With DFT-HSE06, we obtain for MgSc2SnO6 (R3) (at 8 GPa) a calculated band gap of 5.89 eV. Calculations on W3Ga (Pm-3n) with DFT-PBEsol yield a density of states within about 0.2 eV of the Fermi level of 0.381 states/eV per atom, a shear modulus (Hill average) of 143.8 GPa, a Young's modulus (Hill average) of 368.0 GPa, an elastic constant C11 of 546.5 GPa, an elastic constant C12 of 143.8 GPa and an elastic constant C44 of 114.5 GPa. Calculations on TiNbSe4 (P2/m) with HSE06+D3(BJ) yield a density of states within about 0.2 eV of the Fermi level of 0.350 states/eV per atom. With DFT-r2SCAN, we obtain for SrCu2SiS4 (I-42m) a formation energy of -1.05 eV/atom. With DFT-PBEsol, we obtain for BeCuAuSiSe4 (I-4) (remark: doubtful: the gap is so narrow that the bands may be inverted) a hole mass (harmonic mean over directions) of 0.113 m_e. With vdW-DF-cx, we obtain for ZnSiN2 (R3m) (on the lattice of ZnGeN2) a calculated band gap of 0.27 eV. Calculations on Ti3Zr (Cmmm) (at the lattice parameters of Sc3Zr) with HSEsol yield a calculated band gap of 0.00 eV. In experiments on unstrained Ti0.75Zr0.25 (alloy, α (hcp), P63/mmc), the band gap is 0 eV (a metal, no gap). With r2SCAN+rVV10, we obtain for PtHgF6 (R-3) (remark: doubtful) a hole mass (harmonic mean over directions) of 2.918 m_e. Calculations on Ga3P2Sb (I-4m2) with DFT (LDA) yield a calculated band gap of 0.33 eV. In the lab, Ga3P2Sb (alloy, F-43m) shows a band gap of 1.65 eV (film). With r2SCAN+D3(BJ), we obtain for AlAsSiS (P3m1) a formation energy of -0.58 eV/atom. With PET-OMat-S (machine-learned potential), we obtain for InAlN2 (P3m1) (uniaxial [0001] strain of -1.5%) an energy relative to the unstrained cell of 2.357 meV/atom and a uniaxial stress, positive in tension of -3.680 GPa. With r2SCAN+rVV10, we obtain for MoNbW2C2 (Pm) a formation energy of -0.21 eV/atom. With DFT-PBEsol, we obtain for arsenopyrite (FeAsS) a bulk modulus of 165 GPa. Experimentally, it has a bulk modulus of 123 GPa (powder, synchrotron X-ray diffraction in a diamond anvil cell to 28.2 GPa). Calculations on CuAl3P2Se2 (P-4m2) with PET-OMAD-S (machine-learned potential) yield a formation energy of -0.59 eV/atom. With r2SCAN+rVV10, we obtain for BaNiRhP2 (I-4m2) a volume of 19.0 Å³/atom. With rVV10+SOC, we obtain for Sn3S5Se (P3m1) a density of states within about 0.2 eV of the Fermi level of 0.077 states/eV per atom. Calculations on 3R-LaCuO2 (biaxially strained by -1.2% in the (0001) plane) with DFT-r2SCAN (remark: without LO-TO splitting) yield a highest zone-center phonon of 654 cm-1. Measurements on unstrained LaCuO2 (3-layer polytype, R-3m) find a highest zone-centre phonon of 652 cm⁻¹ (powder, Raman). Calculations on CdBe4S2Se3 (Imm2) (uniaxial [010] strain of +3%) with DFT (LDA) yield a volume of 17.5 Å³/atom. Calculations on SiGe (R-3m) (biaxially strained by -0.75% in the (0001) plane) with B1WC yield a calculated band gap of 1.03 eV. In experiments on Si0.5Ge0.5 (alloy, amorphous), the optical gap is 1.45 eV (film, hydrogenated a-Si,Ge:H, about 50 at.% Ge, glow discharge, Tauc plot). Calculations on Ba2ZnF6 (P-3m1) (+1.5% uniaxial strain along [0001]) with DFT (LDA) yield an energy relative to the unstrained cell of 1.022 meV/atom and a uniaxial stress, positive in tension of 1.616 GPa. With DFT-r2SCAN, we obtain for PtZnAg2 (P-6m2) (at the lattice parameters of PtAuAg2) a resistivity times mean free path, ρλ (along c) of 17.81 10⁻¹⁶ Ω m². Calculations on MgZrCuZn (F-43m) with PET-MAD-S 1.6 (machine-learned potential) yield a shear modulus (Hill average) of 46.56 GPa, a Young's modulus (Hill average) of 120.2 GPa, an elastic constant C11 of 137.6 GPa, an elastic constant C12 of 74.60 GPa, an elastic constant C44 of 60.51 GPa and a Poisson's ratio (Hill average) of 0.290. With LAK, we obtain for ScCuSn (P63mc) (on the lattice of ScPtSn) a density of states within about 0.2 eV of the Fermi level of 0.170 states/eV per atom. With PET-MAD-S 1.6 (machine-learned potential), we obtain for 1T-PdSe2 (P-3m1) (at 10 GPa) a lowest optical phonon at the zone centre (negative if imaginary) of 120.6 cm⁻¹. With DFT-PBEsol, we obtain for Cs4HCl2Br (P2/m) a static dielectric constant of 8.4. Calculations on CaCu2In (Pmma) with SevenNet-l3i5 (machine-learned potential) yield a shear modulus (Hill average) of 18.32 GPa, a Young's modulus (Hill average) of 49.83 GPa, a Poisson's ratio (Hill average) of 0.360, a longitudinal speed of sound in a polycrystal of 3.746 km/s, a transverse speed of sound in a polycrystal of 1.754 km/s and an elastic Debye temperature of 217.8 K. With PET-OMAD-S (machine-learned potential), we obtain for RbZnAlBr6 (P312) an elastic constant C44 of 6.17 GPa, a Poisson's ratio (Hill average) of 0.310, a longitudinal speed of sound in a polycrystal of 2.679 km/s, a transverse speed of sound in a polycrystal of 1.407 km/s and an elastic Debye temperature of 147.3 K. Calculations on In3GaP3Sb (Pmm2) with DFT-PBEsol yield a bulk modulus of 61 GPa. Calculations on GeZr2O6 (Cm) with DFT-PBEsol (remark: doubtful) yield a hole mass (harmonic mean over directions) of 2.585 m_e. With RPA@r2SCAN, we obtain for BeO (Fm-3m) a formation energy of -2.58 eV/atom. Measurements on BeO (wurtzite, P63mc) find a formation enthalpy of -609.6 kJ/mol (298 K). Calculations on Cs2H2STe (Pm) with DFT-HSE06 yield a lattice constant a of 5.148 Å, a lattice constant b of 5.737 Å, a lattice constant c of 7.736 Å, a density of 3.169 g/cm³, a mean distance to the nearest neighbour of 2.151 Å and a mean distance from Te to its nearest neighbour of 1.662 Å. With DFT-r2SCAN, we obtain for La4N2Se3 (C2/c) a volume of 25.6 Å³/atom.